karelianite (V2O3), +1% (11-20) biaxial strain, out-of-plane dimension fixed
functional: r2SCAN meta-GGA
average nearest-neighbor distance ⟨d_NN⟩: 1.982 Å
minimum first-shell coordination distance d_min of V: 1.981 Å
maximum first-shell bond length around vanadium: 2.084 Å

ordered TiPtS3Te0.5Se0.5 [P1]
functional: rVV10
formation enthalpy: -0.84 eV/atom

As1 La1 Sb1 [P4/nmm]
functional: HSE12s+SOC
remark: doubtful
density of states within about 0.2 eV of the Fermi energy: 0.585 states/eV per atom

O1 Sr1 Te1 Zn1 [P6_3mc]
functional: HSE06 hybrid DFT
calculated band gap: 2.97 eV

Fe2 Mn1 Pd1 Pt2 [P4mm]
functional: HSE06 hybrid DFT
remark: not the ground state; doubtful: the cell isn't fully relaxed
atomic volume: 14.7 Å3/atom

Au3 S1 Se3 V1 [R3m]
functional: HSE06 hybrid DFT
bulk elastic modulus: 34 GPa

Cu1 Ga1 Hg2 Te4 [I-42m]
functional: GGA-PBEsol
atomic volume: 30.5 Å3/atom

C10H4Br4N2 [Cc], at 4 GPa
functional: PET-MAD-S 1.6+D3(BJ) (machine-learned potential)
atomic volume: 12.5 Å3/atom
measured: C10H4Br4N2 (Cc) at ambient pressure: volume 15.21 Å³/atom (110 K, diffraction)

ordered Hg0.2Mg0.8S [I-4], +4.5% strain along the [110] axis, no transverse cell relaxation
functional: HSE12
calculated minimum direct band gap: 3.501 eV

Ag2 Cl4 Mn1 [I-4]
functional: LDA+U
total magnetic moment per atom: 0.71 μ_B/atom

Ba1 O3 Pd1 [P6_3/mmc]
functional: optB86b-vdW
calculated band gap: 1.53 eV

Ag1 H5 Rb4 [R-3m]
functional: r2SCAN meta-GGA
atomic volume: 21.9 Å3/atom

O6 Te1 W1 [Cmmm], +1.6% (100) biaxial strain, out-of-plane dimension fixed
functional: r2SCAN meta-GGA
calculated minimum direct band gap: 1.344 eV

ordered In0.6Al0.3Ga0.1P [Pm], ε_biax = -3% in the (100) plane
functional: HSE06 hybrid DFT
atomic volume: 22.5 Å3/atom

Fe1 Mn3 Ni4 [I4/mmm]
functional: AM05
remark: doubtful: it includes the strain energy of another functional's geometry
formation enthalpy: 0.07 eV/atom

C6H8B2Te4 [P-1], at p = 0.5 GPa
functional: DSH
calculated minimum direct band gap: 2.896 eV